A7 P (space group R-3m); r2SCAN+rVV10; density of states within about 0.4 eV of the Fermi energy 0.187 states/eV per atom
rock salt MgSe (space group Fm-3m); GGA-PBE; calculated E_gap 1.77 eV [lab value: MgSe (zinc blende, F-43m): band gap = 4.05 eV (300 K)]
KAgSb2S4 (space group C2), (100) slab, 13.6 Å thick film; r2SCANh; VBM depth below vacuum 5.35 eV
Sb2S3 (space group C2/m), freestanding sheet, 1 monolayer; GGA-PBE; VBM depth below vacuum 5.96 eV
HgZn5S4Se2 (space group Cm); r²SCAN; heat of formation -0.81 eV per atom
NiCuAl5 (space group R3m), zinc incorporated on the aluminum sublattice (Zn_Al) (site 3 of 5), 1 of 20 replaced; GGA-PBE (remark: doubtful: it includes the strain energy of another functional's geometry); ΔE_sub 0.14 eV
wurtzite MgTe, (11-20) slab, 11.4 Å thick film; r²SCAN; average nearest-neighbor distance 2.751 angstrom; film thickness (nucleus to nucleus) 9.474 angstrom; minimum interatomic distance 2.711 angstrom
Ag3Cu5O4 (space group Cm), lead incorporated on the copper sublattice (Pb_Cu) (site 1 of 4), x_Pb = 20%; GGA-PBEsol; lattice constant c 10.16 angstrom; average distance from the dopant site to its 2 nearest neighbors 2.443 angstrom; volumetric strain based on volume per atom 7.309 %
InGa2As3 (space group Imm2); GGA-PBE; unit-cell edge length a 4.159 angstrom; lattice parameter b 12.49 angstrom; lattice constant c 5.903 angstrom; density 5.187 g/cc; average nearest-neighbor distance 2.515 angstrom; minimum interatomic distance 2.489 angstrom
HfWO5 (space group Pmc21); GGA-PBEsol; unit-cell edge length a 3.750 angstrom; lattice parameter b 6.199 angstrom; lattice constant c 11.43 angstrom
Li2O (space group Fm-3m), (111) slab, 7.9 Å thick film; HSE06@PBE; calculated E_gap 4.29 eV [lab value: bulk Li2O (Fm-3m): optical gap = 6.6 eV (optical absorption)]
Na2LiGaAs2 (space group Cmce), neutral missing arsenic atom (v_As) (site 2 of 2), 24-atom cell, chemical potentials of the pure elements; PET-OMat-S (machine-learned potential); formation energy 2.14 eV
Sr4Nb2TiPbO12 (space group P4/mmm); GGA-PBEsol (remark: doubtful: the cell and its end members may not have kept one structure); enthalpy of mixing ΔH_mix from the P4/mmm end members Sr2NbTiO6 and Sr2NbPbO6 21.68 meV atom⁻¹
Sn3CGe2 (space group P3m1), (11-20) slab, 6.2 Å thick film; PBE+rVV10L; workfunction 4.45 eV
ZrSi2N4 (space group P21/m); MACE-MPA-0+D3(BJ) (machine-learned potential); heat of formation -1.17 eV per atom
beta-TeO2 (space group Pbca), sheet, 1 layer; HSE06@PBE; calculated minimum direct band gap 3.693 eV [lab value: TeO2 (Pbca): band gap = 3.66 eV (nanostructure, 2 layers, scanning tunnelling spectroscopy)]
TaMoSe4 (space group Cm), neutral missing molybdenum atom (v_Mo), 36-atom host supercell; r2SCAN+rVV10; average outward movement of the atoms coordinating the defect site -0.171 angstrom; maximum change in position of a host atom 0.488 angstrom
ordered Ga0.6Al0.4As0.2Sb0.8 (space group Imm2), (100) slab, 8.6 Å thick film; GGA-PBE; calculated minimum direct band gap 0.536 eV
CoNiB2 (space group Amm2), neutral missing nickel atom (v_Ni), 24-atom cell, chemical potentials of the pure elements; GGA-PBEsol; formation energy 2.05 eV
Ge2N2O (space group Cmc21), (010) surface, 11.7 Å film; RPBE (remark: doubtful: it includes the strain energy of another functional's geometry); γ_surf 1.27 J/m^2
Sr2HfRuO6 (space group C2/m), Ag substituting for Sr, 1 in 8; MACE-MPA-0 (machine-learned potential); ΔE_sub 5.73 eV
2H-WTe2, freestanding sheet, 2-layer-thick film; rVV10 (remark: doubtful); effective mass of electrons 0.32 m_e
tetragonal WSi2, (001) slab, 11.7 Å thick film; GGA-PBE (remark: doubtful: it includes the strain energy of another functional's geometry); γ_surf 2.52 J/m^2
orthorhombic CaTiO3 (space group Pnma); GGA-PBEsol; heat of formation -3.28 eV per atom [lab value: formation enthalpy = -1661 kJ/mol (perovskite, 298.15 K)]